trigonal Te in P3121; DFT-LDA (remark: without LO-TO splitting); maximum zone-center phonon frequency (no LO-TO splitting): 125 cm⁻¹; vs expt.: highest zone-centre phonon 141 cm⁻¹ (Raman at room temperature)
rhombohedral ordered ZnS0.2Se0.4Te0.4 in No. 160; PET-MAD-S 1.6 (machine-learned potential); frequency of the lowest Γ-point optical mode (negative values denote imaginary frequencies): 34.15 cm⁻¹
orthorhombic Re2AlB2 in No. 65; r²SCAN; electronic DOS in a window of about ±0.2 eV centered on the Fermi energy: 0.278 states/eV per atom
Sr2TiPbO6 in P4/mmm; GGA-PBEsol; ρ_calc: 6.481 g/cc; ⟨dNN⟩: 2.140 Å; lattice parameter a: 4.078 Å; lattice parameter c: 8.109 Å; mean bond length between the Pb site and its 6 nearest neighbours: 2.082 Å